PBEsol gives the (100) surface plane of B11 TiAg (P4/nmm, tetragonal) (slab thickness = 8.6 Å) a mean NN distance of 2.732 angstrom, a slab thickness d between the centres of the outermost atoms of 7.204 angstrom and a minimum interatomic distance of 2.640 angstrom.

LDA predicts that Mn₃S₂Se (Immm, orthorhombic) has a lattice constant a of 3.463 angstrom, a unit-cell edge length b of 4.908 angstrom, a lattice parameter c of 10.41 angstrom, a density of 5.781 g/cm³, a mean NN distance of 2.391 angstrom and a minimum interatomic distance of 2.366 angstrom.

revTPSS gives Sn₂GeSeTe₂ (P3m1, trigonal) (remark: doubtful: the gap is so narrow that the bands may be inverted) an electron band mass of 0.13 m0.

LDA predicts that a neutral Mo vacancy (next to 6 S) in MoSSe (P-6m2) (24-atom cell) (remark: doubtful: the moment doesn't fit the electron count, so bands are partly filled on this k-mesh) has a total spin moment per cell of 1.825 μ_B and a highest spin magnetic moment among all atomic sites of 0.254 μ_B.

r2SCAN gives HgZn₅Se₆ (Pm, monoclinic) a calculated widest band gap in the vicinity of the Fermi level of 1.125 eV and a calculated energy separation between the highest filled and lowest empty states of 1.125 eV.

PBE predicts that the (010) surface plane of Ti₂SO (Imm2, orthorhombic) (slab thickness = 9.2 Å) (remark: doubtful: it includes the strain energy of another functional's geometry) has a surface energy per unit area of 1.69 J m-2.

r2SCAN+rVV10 gives Si₅C (I4̄m2, tetragonal) a formation energy of 0.23 eV per atom.

LDA gives the (001) surface plane of ordered CoGe₀.₅Si₀.₅ (P2₁, monoclinic) (slab thickness = 17.8 Å) a work function Φ of 4.82 eV.

Measurements on bulk GaN (zincblende, F-43m) find a band gap of 3.3 eV (0 K, direct). r2SCAN gives the (110) surface plane of zinc-blende gallium nitride (slab thickness = 9.7 Å) a calculated minimum direct band gap of 1.867 eV.

PBEsol predicts that a two-dimensional (2D) nanosheet of ordered Sb₂Se₀.₅Te₂.₅ has a lattice constant a of 4.195 angstrom, a unit-cell edge length b of 7.262 angstrom and a thickness between the outermost atoms of 7.348 angstrom.

When bulk MoSe2 (P63/mmc) is measured, the smallest direct gap is 1.47 eV (single crystal, optical absorption). r2SCAN predicts that a two-dimensional (2D) nanosheet of 3R-molybdenum diselenide (4 layers thick) has a calculated minimum direct band gap of 1.435 eV.

PBE+D3(BJ) predicts that Sb substituting for S (next to 1 S and 1 Se) in SeS (P2) (16.7% Sb) has a lattice constant a of 4.932 angstrom, a unit-cell edge length b of 4.092 angstrom, a lattice parameter c of 7.089 angstrom, an average distance from the impurity site to the 2 nearest atoms of 2.608 angstrom and a volumetric strain based on volume per atom of -1.333 %.